K2S3 (Cmc21) by r2SCAN → modulus of rigidity 11 GPa, Young's modulus 27 GPa
cubic Sr₂Si (Fm3̄m, cubic) by HSE06 → theoretical band-gap energy 0.77 eV
LiUO₂(PO₄)·4H₂O (P4/n, tetragonal) by r2SCAN+rVV10 → net magnetic moment μ 0.00 μB per atom
BaEr2NiO5 (Immm) by the RPA on the spins' coupling (on r2SCAN+U's orbitals) → RPA energy difference ΔE = E(AFM) − E(FM) -59 meV per magnetic atom, exchange coupling J through a single anion (RPA) -29.4 meV
Ca₂C₃ (C2/m, monoclinic) by diffusion Monte Carlo on cohesion (with LDA's fixed nodes, against r2SCAN+rVV10) → ΔE_coh (DMC − DFT) -0.30 eV/atom
CaAs2O6 (P-31m) by diffusion Monte Carlo on cohesion (with LDA's fixed nodes) → E_coh (DMC) 4.74 eV/atom
K₂BiF₅ (Pnma, orthorhombic) by r2SCAN+rVV10 → B0 31 GPa
La12Ni6Ga (Im-3), (100) surface, no spin by r2SCAN → E_vac − EF 3.03 eV
Sr₂(O₂)F₂ (C2/m, monoclinic) by HSE06+D3 → theoretical minimum direct energy gap 5.49 eV, D_calc 4.49 g cm⁻³, signed distance to the hull of all other phases (positive above) 21 meV per atom
TiMo₇ (Im3̄m, cubic) by r2SCAN → E_form -0.09 eV/atom
BaMo₂O₆(SeO₃) (P2₁, monoclinic) by HSE06 → theoretical minimum direct energy gap 4.66 eV, theoretical fundamental gap including spin–orbit effects 4.63 eV
Cu₃BS₄ (I4̄2m, tetragonal) by r2SCAN → modulus of rigidity 39 GPa, Young's modulus 104 GPa
SrLaNiRuO6 (Pc), double counting: fixed, bands: pbesol, kelvin: 600 by PBEsol+DMFT at 600 K with a fixed double counting → spectral weight on magnetic ions normalised to the total at the poorer edge of the DMFT energy gap, assigned 0 if there is no gap or a broad band sets it 32 %
Mg₄VO₅ (C2/m, monoclinic) by HSE06 → E_form -2.73 eV/atom
BaGe2 (Pnma) by r2SCAN → V/N 31.3 Å³/atom; vs lab value: BaGe2 (I41/amd): volume 27.93 Å³/atom (diffraction)
LiZnPS₄ (I4̄, tetragonal) by r2SCAN → V/N 20.1 Å³/atom; vs lab value: volume 20.96 Å³/atom (diffraction)
SrAl₂As₂O₇ (R3̄, rhombohedral) by r2SCAN → D_calc 3.64 g cm⁻³, signed distance to the hull of all other phases (positive above) -3 meV per atom, cohesive energy Ec 5.41 eV/atom
ordered ZnTe₀.₈S₀.₂ (P3m1, trigonal) by r2SCAN+rVV10 → D_calc 5.48 g cm⁻³, signed distance to the hull of all other phases (positive above) 53 meV per atom, cohesive energy Ec 2.72 eV/atom
sibirskite (CaBO₂(OH)) by r2SCAN → D_calc 2.61 g cm⁻³, signed distance to the hull of all other phases (positive above) -11 meV per atom, cohesive energy Ec 5.76 eV/atom
BaSiF₆ (R3̄, rhombohedral) by r2SCAN → net magnetic moment μ 0.00 μB per atom
(010)-oriented La₂Co₃ surface (Cmce, orthorhombic) by r2SCAN → E_vac − EF 2.61 eV
(201̄)-oriented Ni₂Ta₈O₁₅ surface (C2/c, monoclinic) by r2SCAN → specific surface energy 1.03 J/m²
chalcopyrite CdSiAs₂ by r2SCAN+rVV10, at 300 K with vibrations → vibrationally corrected r²SCAN volume at room temperature 23.82 Å³/atom
yuanjiangite (AuSn), (101̄0) surface by r2SCAN → E_vac − EF 4.32 eV